Al<sub>4</sub>ZnMgO<sub>8</sub> (F-43m) by PBE+D3 => calculated smallest direct gap 4.292 eV
cubic SrSnO3 (Pm-3m) by DFT-PBE => density 6.074 g/cm³, mean distance to the nearest neighbour 2.226 Å, lattice constant a 4.112 Å, shortest distance from Sn to another atom 2.056 Å [observed: SrSnO3 (perovskite, Pnma): density = 6.434 g/cm³ (from unit-cell volume)]
WV<sub>2</sub>RuO<sub>10</sub> (Pmn2<sub>1</sub>), biaxially strained by +3% in the (001) plane by DFT-PBE (remark: doubtful: the average over energy may be far from the value at the Fermi level itself, and can even change the other way) => density of states within about 0.4 eV of the Fermi level 0.289 states/eV per atom
cubic perovskite TiSrO<sub>3</sub> by DFT-PBEsol => volume 11.8 Å³ per atom [observed: volume = 11.91 Å³/atom (diffraction)]
quartz-type AlAsO<sub>4</sub>, biaxially strained by +3% in the (0001) plane by DFT-PBEsol => calculated smallest direct gap 3.946 eV
Pt<sub>4</sub>S<sub>2</sub>SeTe<sub>5</sub> (P3m1) by rev-vdW-DF2 => formation energy -0.05 eV per atom
ordered InAs<sub>0.5</sub>Sb<sub>0.5</sub> (P-4m2) by revTPSS => volume 31.8 Å³ per atom
Ga<sub>2</sub>Te<sub>3</sub> (Cc) by DFT (LDA) => volume 29.7 Å³ per atom